Calculated properties

We ran r2SCAN on the (111) surface plane of Ba2O(O2) (P4/nmm, no. 129) and found that its surface energy is 0.47 J/m2.
When TiMo2Au (P4/nmm, no. 129) is calculated with r2SCAN, the net magnetic moment is 0.00 μB/atom.
When Fe14CoAl (Cmmm, no. 65) is calculated with r2SCAN, the net magnetic moment is 2.39 μB/atom.
When CsTa14Si14N35 (P3, no. 143) is calculated with r2SCAN, the bulk modulus is 77 GPa.
We ran r2SCAN on the (110) surface of Cs2MgSn (Cmcm) and found that its surface energy is 0.09 J/m2.
When Fe2MoO6 (P42/mnm, no. 136) is calculated with r2SCAN+U, the net magnetic moment is 0.00 μB/atom.
When Bi4As8O17 (Pc, no. 7) is calculated with r2SCAN+rVV10, the volume is 15.6 Å³/atom.
We ran r2SCAN on the (-111) surface plane of Li18Cd11Sn10S38 (P1, no. 1) and found that its surface energy is 0.27 J/m2.
When LiAgAl6 (Fm-3m, no. 225) is calculated with r2SCAN, the bulk modulus is 83 GPa.
We ran r2SCAN+rVV10 on Cu3Al15TeS23 (P1, no. 1) and found that its volume is 20.5 Å³/atom.
When ScFeGe (Pnma, no. 62) is calculated with r2SCAN, the volume is 16.3 Å³/atom.
We ran HSE06 on higher manganese silicide Mn4Si7 (remark: the magnetic order is undecided) and found that its net magnetic moment is 0.00 μB/atom.
We ran r2SCAN on Y2ScNi (Pnma, no. 62) and found that its shear modulus is 21 GPa and its Young's modulus is 55 GPa.
We ran DD-r2SCANH with spin-orbit coupling on BeAl2SiAs4 (I-42m, no. 121) and found that its calculated band gap is 1.91 eV.
When Ti3Ru6AlSi2 (Immm, no. 71) is calculated with r2SCAN, the bulk modulus is 252 GPa.
When the (20-23) surface plane of BaPtSb (P63/mmc, no. 194) is calculated with r2SCAN, the surface energy is 0.71 J/m2.
We ran r2SCAN on the (0001) surface plane of In2S (P63/mmc, no. 194) and found that its ionization energy is 4.00 eV.
We ran DD-r2SCANH with spin-orbit coupling on RbAlTi3O8 (Cm, no. 8) and found that its excess of the least direct gap over the band gap by DD-r2SCANH is 0.03 eV.
We ran r2SCAN+rVV10 on BiIn3Te4 (I4/mmm, no. 139) and found that its shear modulus is 14 GPa and its Young's modulus is 39 GPa.
When BaPd(SeO3)2 (C2/c, no. 15) is calculated with HSE06, the calculated band gap is 3.45 eV. Experiment gives BaPd(SeO3)2 (C2/c) a band gap of 2.15 eV (powder, diffuse reflectance absorption edge).
We ran r2SCAN+rVV10 on the (20-3) surface plane of Ca3Sc8In3S16 (C2/m, no. 12) and found that its work function is 3.43 eV.
When the (01-18) surface of Rh2CuGa4 (R3m) is calculated with r2SCAN, the surface energy is 1.23 J/m2.
We ran r2SCAN on the (100) surface plane of Li3TaO4 (I-43m, no. 217) and found that its surface energy is 0.75 J/m2.
We ran a learned potential, on a structure that the potential relaxed and DFT didn't on SrMg2BeO4 (P3121, no. 152) and found that its volume by a learned potential, on a structure that it relaxed and DFT didn't is 11.51 Å³ per atom, its formation energy by a learned potential, on a structure that it relaxed and DFT didn't is -2.922 eV per atom and its energy above rivals by a learned potential, on a structure that it relaxed and DFT didn't is 197 meV per atom.